Calculated properties

optB88-vdW run on ScAg2 (I4/mmm) finished: atomic volume = 18.8 Å^3/atom
optB88-vdW run on MnV2O4 (Fd-3m) finished: atomic volume = 10.8 Å^3/atom [lab value: volume = 11.04 Å³/atom (diffraction)]
r2SCAN+D3 run on RbBa2P5O15 (Pc) finished: atomic volume = 14.9 Å^3/atom [lab value: volume = 14.94 Å³/atom (173 K, diffraction)]
vdW-DF3-opt2 run on Cs2HgSn3Se8 (P212121) finished: atomic volume = 33.0 Å^3/atom [lab value: volume = 33.20 Å³/atom (293 K, diffraction)]
PBE0 run on Tl2CdSnSe4 (I-42m) finished: atomic volume = 29.1 Å^3/atom
optB88-vdW run on weissbergite (thallium antimony sulfide) (P-1) finished: atomic volume = 27.7 Å^3/atom [lab value: volume = 26.66 Å³/atom (diffraction)]
AM05 run on monoclinic silver orthovanadate finished: atomic volume = 14.4 Å^3/atom [lab value: volume = 14.55 Å³/atom (153 K, diffraction)]
AM05 run on rubidium tetrachloroaurate (C2/c) finished: atomic volume = 32.5 Å^3/atom [lab value: volume = 29.33 Å³/atom (diffraction)]
r2SCAN+U run on mullite-type BiMn2O5 finished: atomic volume = 11.7 Å^3/atom [lab value: volume = 11.59 Å³/atom (diffraction)]
MS2 run on defect chalcopyrite HgGa2S4 (I-4) finished: atomic volume = 22.9 Å^3/atom [lab value: volume = 22.21 Å³/atom (diffraction)]
GGA-PBE run on ferric selenite (P63/m) finished: atomic volume = 15.4 Å^3/atom [lab value: volume = 14.04 Å³/atom (293 K, diffraction)]
HSE run on B11 TiAu (P4/nmm) finished: atomic volume = 16.7 Å^3/atom [lab value: TiAu (Pm-3m): volume = 17.23 Å³/atom (diffraction)]
optB86b-vdW run on CsCu2I3 (Cmcm) finished: atomic volume = 34.0 Å^3/atom [lab value: volume = 35.30 Å³/atom (diffraction)]
r2SCAN+D3 run on O'3-NaNiO2 (C2/m) finished: atomic volume = 9.6 Å^3/atom [lab value: volume = 9.98 Å³/atom (diffraction)]
AM05 run on SnNb2O6 (C2/c) finished: atomic volume = 13.0 Å^3/atom [lab value: volume = 12.87 Å³/atom (diffraction)]
r²SCAN run on orthorhombic dicobalt silicide finished: atomic volume = 10.4 Å^3/atom [lab value: volume = 10.89 Å³/atom (diffraction)]